* Ag4PbGeS6 (Cm), at 8 GPa: PET-OMAD-S (machine-learned potential) average volume per atom 17.7 Å^3/atom
* GaB4P4Sb (Imm2): MACE-MPA-0 (machine-learned potential) average volume per atom 14.4 Å^3/atom
* ordered RbInAs0.75P0.25 (P1): GGA-PBEsol average volume per atom 31.8 Å^3/atom
* TiMnCu2S4 (Fmm2): r²SCAN average volume per atom 19.2 Å^3/atom
* Si2CSn (Ama2): GGA-PBEsol average volume per atom 17.0 Å^3/atom
* CuCrTe2 (R-3m), at 2 GPa: HSE average volume per atom 26.6 Å^3/atom
* C16H4Cl4N4 (P-1): HSE06+D3 average volume per atom 13.2 Å^3/atom [experimental value: volume 12.89 Å³/atom (296 K, diffraction)]
* RhNiAl3 (P3m1): r²SCAN average volume per atom 14.5 Å^3/atom
* NbZrC2 (P-3m1): GGA-PBEsol average volume per atom 11.8 Å^3/atom
* InNa2BO4 (I-4): DFT-LDA average volume per atom 11.4 Å^3/atom
* AgSc5S8 (F-43m), -1% equibiaxial strain in (111): HSE average volume per atom 21.9 Å^3/atom
* Hf4SnS6Se4 (P3m1), at 0.5 GPa: r2SCAN+D3(BJ) average volume per atom 23.2 Å^3/atom
* Co3V (I4/mmm): GGA-PBEsol average volume per atom 10.6 Å^3/atom [experimental value: Co3V (P6/mmm): volume 11.21 Å³/atom (diffraction)]
* ordered Cd0.625Hg0.375S (P3m1), +0.8% equibiaxial strain in (11-20): GGA-PBEsol average volume per atom 25.3 Å^3/atom
* Cd2Hg3S2Te3 (Imm2), at 4.5 GPa: r²SCAN average volume per atom 23.8 Å^3/atom
* SnInCuCo3 (P3m1): r²SCAN average volume per atom 13.4 Å^3/atom
* ordered Ge0.5Sn0.5S0.25Te0.625Se0.125 (P2/m): GGA-PBEsol average volume per atom 25.8 Å^3/atom
* GaBN2 (P-4m2), +2% strain applied along the [110] axis: HSE average volume per atom 8.4 Å^3/atom
* Ti3Sn (Pm-3m), +2.4% biaxial strain in the (110) plane: GGA-PBEsol average volume per atom 18.0 Å^3/atom
* ordered W0.5Mo0.5Se0.5Te1.5 (P-6m2): r2SCAN+rVV10 average volume per atom 24.4 Å^3/atom
* Al2MnGe (Cmcm), spins antiparallel between neighbouring (100) planes: MS1 average volume per atom 14.8 Å^3/atom
* Ni3PO7 (R3m): GGA-PBEsol (remark: not the ground state; doubtful) average volume per atom 10.5 Å^3/atom
* Ag3Rb2KO6 (C2/m), 33% unlike-species pairs, C2/m ordering: HSE average volume per atom 17.2 Å^3/atom
* Hf5C4O (Immm): OFR2 average volume per atom 12.2 Å^3/atom
* Cu6BaAs2 (P4/mmm): SevenNet-0 (machine-learned potential) average volume per atom 17.3 Å^3/atom
* In8CoY2 (P4/mmm): PET-OMat-S (machine-learned potential) average volume per atom 23.6 Å^3/atom
* Al4CuPt2 (I4/mmm): OFR2 average volume per atom 14.8 Å^3/atom
* AlIn6P5Sb2 (R3m): GGA-PBEsol average volume per atom 27.1 Å^3/atom
* Ga2Os2LaC (P4/mmm): r²SCAN average volume per atom 16.2 Å^3/atom
* In2CuCo2 (I4/mmm), -2.4% strain applied along the [100] axis: PET-OMat-S (machine-learned potential) average volume per atom 15.3 Å^3/atom
* MgAu2F12 (P-4m2), at 1 GPa: r2SCAN+D3(BJ) average volume per atom 14.5 Å^3/atom
* Al5NiAgRh (P3m1), 4 GPa: mBEEF average volume per atom 14.5 Å^3/atom